DFT results

| formula | space group | system | functional | result | experiment |
|---|---|---|---|---|---|
| rhombohedral CoPd₄SbSc₃Te₃ | R3m, #160 | - | r2SCAN | volume 22 A^3/atom | - |
| orthorhombic GaIr₃U₂ | Pbcm, #57 | - | r2SCAN | maximum on-site magnetic moment 1.76 μB; magnetization 0.00 T; magnitude of the spin polarisation P at the Fermi energy 0.00 %; energy of the lowest non-ferromagnetic order relative to the ferromagnetic state -21.5 meV per magnetic atom | - |
| orthorhombic FeHfMnN₃ | Pnma, #62 | - | r2SCAN | maximum on-site magnetic moment 2.98 μB; magnetization 0.01 T; magnitude of the spin polarisation P at the Fermi energy 57 % | - |
| monoclinic NbSn | C2/m, #12 | spin polarization neglected | r2SCAN | volume 22 A^3/atom | - |
| cubic Ba₂IrMgO₆ | Fm-3m, #225 | - | r2SCAN | volume 13 A^3/atom | - |
| orthorhombic Ag₂O₆SbTa | Imm2, #44 | - | r2SCAN | energy relative to the most stable decomposition products 20 meV per atom | - |
| monoclinic Ag₂As₂CdCs₂ | C2/m, #12 | - | HSE06 with spin-orbit coupling | theoretical energy band gap 2.2 eV | - |
| orthorhombic BSc₃ | Cmcm, #63 | - | r2SCAN | volume 19 A^3/atom | - |
| monoclinic CoF₄Sn | P2/c, #13 | - | r²SCAN+U+rVV10 | net magnetic moment μ 0.0 μ_B/atom | - |
| orthorhombic InSc₃Se₆ | Pna2₁, #33 | - | r²SCAN+rVV10 | E_form -1.6 eV/atom | - |
| monoclinic NiSnTe₃ | Cm, #8 | - | r²SCAN+rVV10 | ρ_calc 6.92 g/cm³; energy relative to the most stable decomposition products 20 meV per atom; cohesive energy 3.42 eV/atom; total density of states (TDOS) at EF 0.39 per eV per atom | - |
| WC-type MoN | - | - | r2SCAN | G 180 GPa; elastic modulus 465 GPa | MoN (P63mc): shear modulus = 190 GPa (ultrasonic sound velocities) |